Simulation summary

r2SCAN run on barium copper silicide BaCuSi (P63/mmc, hexagonal) finished: volume per atom = 25.1 Å³ per atom
r2SCAN run on manganese iron fluoride MnFeF6 (C2/c, monoclinic) finished: volume per atom = 17.2 Å³ per atom
r2SCAN+rVV10 run on cesium hafnium fluoride Cs2HfF6 (P-3m1, trigonal) finished: volume per atom = 18.8 Å³ per atom; vs experiment: volume = 19.65 Å³/atom (diffraction)
r2SCAN run on calcium iron mercury arsenide CaFe2HgAs2 (P4mm, tetragonal) finished: volume per atom = 19.9 Å³ per atom
r2SCAN run on mercury telluride HgTe (P2/c, monoclinic) finished: volume per atom = 32.9 Å³ per atom; vs experiment: HgTe (F-43m): volume = 34.01 Å³/atom (diffraction)
PBE run on Cs5GdSe4 (P-4m2) finished: volume per atom = 51.4 Å³ per atom
r2SCAN run on strontium lanthanum nickel carbide Sr6La2NiC (P-3m1, trigonal), spin polarisation off finished: volume per atom = 41.0 Å³ per atom
r2SCAN+rVV10 run on intermetallic YAuSn (R3m, rhombohedral) finished: volume per atom = 23.9 Å³ per atom; vs experiment: YAuSn (P63mc): volume = 22.87 Å³/atom (diffraction)
r2SCAN+rVV10 run on intermetallic AcPtBi (R3m, rhombohedral) finished: volume per atom = 30.1 Å³ per atom
r2SCAN run on tavorite LiCo(SO4)F finished: volume per atom = 11.0 Å³ per atom
r2SCAN run on sodium tin sulfide Na4Sn3S8 (P-4, tetragonal) finished: volume per atom = 27.9 Å³ per atom
r2SCAN run on Zr3Ni4Sb2As2 (I-42m) finished: volume per atom = 18.8 Å³ per atom
r2SCAN run on thallium tungsten oxide Tl2WO4 (P-3m1, trigonal) finished: volume per atom = 20.0 Å³ per atom
PBE run on A15 Nb3Os (Pm-3n, cubic) finished: volume per atom = 17.2 Å³ per atom; vs experiment: volume = 16.79 Å³/atom (diffraction)
PBE+U run on iron chromium vanadium oxide FeCrVO7 (R3, rhombohedral) finished: volume per atom = 17.6 Å³ per atom
r2SCAN+U run on lanthanum iron oxide La3FeO5 (P63mc, hexagonal) finished: volume per atom = 17.6 Å³ per atom
r2SCAN+U run on sodium iron oxide Na7Fe3O10 (C2/m, monoclinic) finished: volume per atom = 10.9 Å³ per atom
r2SCAN+U+rVV10 run on Fe2BrF5 (P4/nbm, tetragonal) finished: volume per atom = 15.8 Å³ per atom
r2SCAN+U run on lithium chromium fluoride LiCr2F6 (Cccm, orthorhombic) finished: volume per atom = 12.9 Å³ per atom
r2SCAN run on LaIrSiP (P4/nmm, tetragonal) finished: volume per atom = 20.4 Å³ per atom
r2SCAN run on ZrSeS (P3m1) finished: volume per atom = 25.4 Å³ per atom
rev-vdW-DF2 run on Zr2Te3I (Pm, monoclinic) finished: volume per atom = 30.5 Å³ per atom
HSE06 run on potassium silver gold selenide K2Ag3Au3Se4 (P-3m1, trigonal) finished: volume per atom = 31.1 Å³ per atom
r2SCAN+rVV10 run on FePSe3 (R-3) finished: volume per atom = 22.3 Å³ per atom; vs experiment: FePSe3 (R3): volume = 22.43 Å³/atom (diffraction)